{"compound": "triclinic Ga2 O8 Si3", "space_group": "P1̄, #2", "system": "no spin", "method": "r2SCANh", "ΔHf [eV atom⁻¹]": -2.57}
{"compound": "orthorhombic Ga1 Ni1 Pr3", "space_group": "Pmc2₁, #26", "system": "spin-orbit: if heavy", "method": "DFT (r2SCAN)", "ρel-ph (T = 300 K, lowest-resistivity direction) [μΩ cm]": 175.52, "resistivity anisotropy ρ_max/ρ_min": 1.39, "phonon-limited resistivity at 77 K from the Ziman formula (r2SCAN, including any spin-orbit correction) [μΩ cm]": 45.42, "(1/ρ)(dρ/dT) of the phonon-limited resistivity at 300 K in r2SCAN with any SOC correction [% per K]": 0.341, "τ_Drude (300 K, r2SCAN, SOC-corrected where applicable) [fs]": 4.0, "ħω_p (r2SCAN, incl. any SOC correction) [eV]": 2.44}
{"compound": "hexagonal Ga2 Y1", "space_group": "P6/mmm, #191", "method": "DFT (r2SCAN)", "ΔHf [eV atom⁻¹]": -0.78, "experiment": "formation enthalpy = -204 kJ/mol (give or take 0.024, by direct synthesis calorimetry)"}
{"compound": "MgIn2Te4", "space_group": "I-4", "method": "r2SCAN+rVV10", "magnetic moment per atom [μB/atom]": 0.00}
{"compound": "tetragonal Cu2 Lu1 O4(101) surface", "space_group": "I4₁/a, #88", "method": "DFT (r2SCAN)", "remark": "may be polar", "surface energy γ [J/m^2]": 1.60}
{"compound": "Ir3Te8", "space_group": "R-3", "method": "r2SCAN, for the best-conducting or the mean polarisation", "lowest plasmon excitation energy (polarization-averaged or polarized along the best-conducting direction) [eV]": 0.59}
{"compound": "Ag2HgSiTeSe3", "space_group": "Cm", "method": "r2SCAN+rVV10", "magnetic moment per atom [μB/atom]": 0.00}
{"compound": "monoclinic Ir5 Y6", "space_group": "C2/m, #12", "method": "r2SCAN+rVV10", "B0 [GPa]": 93}
{"compound": "orthorhombic Ba3 Cr1 O6", "space_group": "Cmc2₁, #36", "method": "r2SCAN+U", "rigidity modulus [GPa]": 16, "elastic modulus (E) [GPa]": 41}
{"compound": "cubic Bi1 Pd1 S1", "space_group": "P2₁3, #198", "method": "DFT (r2SCAN)", "hyperbolic window width ΔE [eV]": 0.00, "CIELAB chroma": 4, "color coordinate L*": 74, "redness (a*)": 0.00, "colour coordinate b*": 4, "smallest principal value of ħω_p [eV]": 2.46}
{"compound": "NaTl-type LiCd", "space_group": "Fd3̄m, #227", "method": "DFT (r2SCAN)", "magnetic moment per atom [μB/atom]": 0.00}
{"compound": "ullmannite-type PdSbS", "method": "DFT (r2SCAN)", "crystal density [g cm⁻³]": 7.10, "decomposition energy (negative if stable) [meV atom⁻¹]": -45, "cohesive energy per atom [eV atom⁻¹]": 3.63, "N(EF) [per eV per atom]": 0.35}